compound & symmetry & case & method & remark & result & experiment \\
\hline
TlTi2N & R3m, no. 160 & - & DFT (PBEsol) & - & E_f -1.10 eV atom⁻¹ & - \\
CoFe3Hf4 & Pmmm, no. 47 & - & WC & - & DOS near EF (about ±0.2 eV) 0.586 states/eV per atom; degree of spin polarisation around EF 46.14 %; largest on-site spin moment 0.690 Bohr magnetons & - \\
Ga2In4P5As & P3m1, no. 156 & under uniaxial strain of +1.5% in the [1-100] direction & PET-MAD-S 1.6 (machine-learned potential) & - & volume per atom 24.5 A^3/atom & - \\
Al5Ni2Co2Ir & R3m, no. 160 & - & PET-OMat-S (machine-learned potential) & without LO-TO splitting & highest optical phonon frequency at Γ 352 1/cm & - \\
LiCuAg3Zn4 & Imm2 & - & optB88-vdW & - & computed band gap 0.00 eV & - \\
FeLa2LiO6 & R-3, no. 148 & -3% isotropic strain within the (11-20) plane & DFT (PBEsol) & not the ground state & volume per atom 10.6 A^3/atom & - \\
Cu8Pd & I4/mmm, no. 139 & under uniaxial strain of -1.2% in the [001] direction & PET-OMAD-S (machine-learned potential) & - & volume per atom 11.7 A^3/atom & - \\
barium metaniobate & Pmma, no. 51 & - & B3LYP & - & computed band gap 3.58 eV & BaNb2O6 (C2221): band gap 3.77 eV (powder, diffuse reflectance) \\
PdPtSe2O6 & P-1 & -3% uniaxial strain along [001] & rMGGAC & - & hole effective mass mh* harmonically averaged over directions 1.883 m₀ & - \\
LaNi2In & Amm2 & - & SevenNet-l3i5 (machine-learned potential) & - & E_f -0.36 eV atom⁻¹ & - \\
BiAuRb2 & Cmcm, no. 63 & - & DFT (r2SCAN) & without LO-TO splitting & highest optical phonon frequency at Γ 148 1/cm & - \\
CS14 & R-3m, no. 166 & at 0.5 GPa & rVV10 & - & volume per atom 24.6 A^3/atom & CS14 (R-3m) at ambient pressure: volume 25.30 Å³/atom (diffraction) \\
HgPbS2 & P4/mmm, no. 123 & lattice fixed to that of PbCdS2 & DFT (PBEsol) & - & computed band gap 0.00 eV & - \\
In4Ag3 & C2/m, no. 12 & - & SevenNet-0 (machine-learned potential) & - & softest optical mode frequency at q = 0 (negative if unstable) 42.29 1/cm & - \\
MgNa2SnSe4 & I-4 & - & MN15 & - & computed band gap 3.88 eV & - \\
Pb2SbTaO6 & R-3, no. 148 & at 6 GPa & PET-OMAD-S (machine-learned potential) & - & volume per atom 13.8 A^3/atom & - \\
In3Sb2Te & P63/mmc, no. 194 & lattice fixed to that of Sc3Sb2Te & DFT (PBEsol) & - & DOS near EF (about ±0.4 eV) 0.398 states/eV per atom & - \\
AlIn2PAs2 & P3m1, no. 156 & at 3 GPa & DFT (r2SCAN) & - & CBM effective mass 0.09 m₀ & - \\
AuAgGeO2 & C2/c, no. 15 & - & hybrid DFT (HSE06) & - & computed band gap 1.87 eV & - \\
OsBaF6 & R-3m, no. 166 & - & r2SCANh & - & largest on-site spin moment 1.231 Bohr magnetons & - \\
Li2RbTlTe2 & P4mm, no. 99 & - & DFT (r2SCAN) & - & E_f -1.00 eV atom⁻¹ & - \\
Pb4ZnSeTe4 & R3m & - & DFT (PBEsol) & - & computed smallest direct gap 0.613 eV & - \\
MgNbRuAl & F-43m & - & DFT-LDA & - & volume per atom 14.9 A^3/atom & - \\
6H-Ta2Ba4O9 & P63/m, no. 176 & - & hybrid DFT (HSE06) & - & computed smallest direct gap 5.616 eV & - \\